Formula  Space group  experiment  Theory  Result
SrCu2O3  Cmmm  -  HSE06  theoretical least direct gap 3.53 eV
Sb2AsSe2  C2/m  -  HSE06  theoretical least direct gap 0.52 eV; theoretical band gap with spin-orbit coupling 0.29 eV; theoretical least direct gap with spin-orbit coupling 0.47 eV
Cs3Pu2Cl8  P-1  -  HSE06  theoretical least direct gap 0.57 eV
NaTlCl4  I41/a  -  HSE06  theoretical least direct gap 3.34 eV; theoretical band gap with spin-orbit coupling 3.33 eV; theoretical least direct gap with spin-orbit coupling 3.33 eV
Ag3CuS2  P1  Ag3CuS2 (I41/amd): optical gap 1.05 eV (at room temperature, by diffuse reflectance, on a powder); Ag3CuS2 (room-temperature tetragonal, I41/amd): band gap 1.05 eV (powder, 300 K, diffuse reflectance)  HSE06  theoretical least direct gap 2.03 eV; theoretical band gap with spin-orbit coupling 1.47 eV
black zinc diphosphide  -  band gap 1.6 eV (beta, monoclinic, exciton optical spectroscopy), band gap 1.6 eV (black modification (type 2), single crystal, 2 K, from D exciton series, E perpendicular to c)  GW (G0W0@r2SCAN)  theoretical least direct gap 1.57 eV; quasiparticle weight at valence top 0.77; quasiparticle weight at conduction bottom 0.78; theoretical band gap with spin-orbit coupling 1.57 eV; theoretical least direct gap with spin-orbit coupling 1.57 eV
Ag6ClF7  R3  -  HSE06  theoretical least direct gap 0.29 eV; theoretical band gap with spin-orbit coupling 0.17 eV; theoretical least direct gap with spin-orbit coupling 0.22 eV
K3Tl3ZnF8  R-3m  -  HSE06  theoretical least direct gap 4.73 eV; theoretical band gap with spin-orbit coupling 4.52 eV; theoretical least direct gap with spin-orbit coupling 4.52 eV
LuSc(BO3)2  R-3  -  r2SCAN  theoretical least direct gap 5.03 eV
Y2MoTe3O12  Pnma  -  HSE06  theoretical least direct gap 4.09 eV; theoretical band gap with spin-orbit coupling 4.09 eV; theoretical least direct gap with spin-orbit coupling 4.09 eV
Rb2LiCmI6  Fm-3m  -  HSE06  theoretical least direct gap 4.02 eV; theoretical band gap with spin-orbit coupling 3.66 eV
YbMg2RuH8  P-3m1  -  HSE06  theoretical least direct gap 2.19 eV; theoretical band gap with spin-orbit coupling 1.45 eV; theoretical least direct gap with spin-orbit coupling 1.58 eV
K(H3PO4)(H2PO4)  P21/c  -  HSE06  theoretical least direct gap 7.60 eV; theoretical band gap with spin-orbit coupling 7.53 eV
Ni2Ti3V(PO4)6  P1  -  HSE06  theoretical least direct gap 1.52 eV
C10H16N4O7Zn  P-1  -  HSE06  theoretical least direct gap 4.78 eV; theoretical band gap with spin-orbit coupling 4.69 eV
Cd3GeCl8  R-3m  -  HSE06  theoretical least direct gap 4.62 eV; theoretical band gap with spin-orbit coupling 3.81 eV
cadmium selenide  P42/mnm  CdSe (P63mc): band gap 1.74 eV (300 K); CdSe (phase not stated): band gap 1.74 eV (bulk material)  HSE06  theoretical least direct gap 1.69 eV; theoretical band gap with spin-orbit coupling 1.55 eV; theoretical least direct gap with spin-orbit coupling 1.55 eV
Li3CrPu2S6  C2/m  -  HSE06  theoretical least direct gap 1.76 eV
Th3AmO8  R-3m  -  r2SCAN  theoretical least direct gap 0.61 eV; theoretical band gap with spin-orbit coupling 0.37 eV
Cs2AuHgCl  P4/nmm  -  HSE06  theoretical least direct gap 0.77 eV; theoretical band gap with spin-orbit coupling 0.22 eV; theoretical least direct gap with spin-orbit coupling 0.72 eV
K2Pt(CN)4I2  P21/c  -  HSE06  theoretical least direct gap 2.30 eV; theoretical band gap with spin-orbit coupling 2.22 eV; theoretical least direct gap with spin-orbit coupling 2.22 eV
strontium hydroxide iodide  Pnma  -  HSE06  theoretical least direct gap 4.87 eV; theoretical band gap with spin-orbit coupling 4.72 eV; theoretical least direct gap with spin-orbit coupling 4.72 eV
AgZn3GaS5  P1  -  HSE06  theoretical least direct gap 2.86 eV; theoretical band gap with spin-orbit coupling 2.86 eV
BeBrCl  Ima2  -  HSE06  theoretical least direct gap 7.10 eV; theoretical band gap with spin-orbit coupling 7.02 eV